DFT results

Crystal  Space group  Method  Result  expt.
MgZn2O3  P63mc, no. 186  SCAN  calculated band gap 1.7 eV  MgZn2O3 (alloy, P63mc): band gap 3.99 eV (film, optical transmission)
ordered Hf0.5Zr0.5ReSi  Pm, no. 6  optB86b-vdW  density of states within about 0.4 eV of the Fermi level 0.258 states/eV per atom; energy relative to the Amm2 order -0.303 meV/atom  -